[r²SCAN] rhombohedral lanthanum orthoferrite in R3̄c, rhombohedral, -1% [112̄0] uniaxial strain: cell volume per atom = 12.2 A^3/atom [experiment: unstrained LaFeO3 (Pnma): volume = 12.10 Å³/atom (50 K, diffraction)]
[PET-OMat-S (machine-learned potential)] GdVO4 in I41/amd, +1.5% biaxial strain in the (100) plane: cell volume per atom = 14.5 A^3/atom [experiment: unstrained GdVO4 (I41/amd): volume = 13.63 Å³/atom (diffraction)]
[PET-OMat-S (machine-learned potential)] KCrO₂ (potassium chromite) in C2/m, monoclinic: cell volume per atom = 12.7 A^3/atom [experiment: KCrO2 (R-3m): volume = 11.97 Å³/atom (diffraction)]
[GGA-PBEsol] C15 ZrFe2 in Fd-3m: cell volume per atom = 13.8 A^3/atom [experiment: volume = 14.83 Å³/atom (diffraction)]
[r²SCAN] Ti5Te4 in I4/m, at 1.5 GPa: cell volume per atom = 21.3 A^3/atom [experiment: Ti5Te4 (I4/m) at ambient pressure: volume = 21.65 Å³/atom (diffraction)]
[rev-vdW-DF2] ScGe₂BiS₅ in R3m, rhombohedral: cell volume per atom = 22.6 A^3/atom
[r²SCAN+D3(BJ)] HfTi₄S₁₀ in P3̄m1, trigonal, (0001) in-plane biaxial strain of +1.5%: cell volume per atom = 20.1 A^3/atom
[rVV10] C₁₆H₂₄Cl₄CuN₂ in C2, monoclinic: cell volume per atom = 10.6 A^3/atom [experiment: volume = 11.23 Å³/atom (293 K, diffraction)]
[r²SCAN] Sn8Pb in I4/mmm: cell volume per atom = 27.8 A^3/atom
[MS-PBEl] LuCo in Cmcm: cell volume per atom = 18.2 A^3/atom
[r²SCAN] PdPt₃Si₄ in P1̄, triclinic: cell volume per atom = 15.0 A^3/atom
[GGA-PBEsol] Cd3Hg2S3Te2 in I-4m2, +1.2% uniaxial strain along [001]: cell volume per atom = 28.6 A^3/atom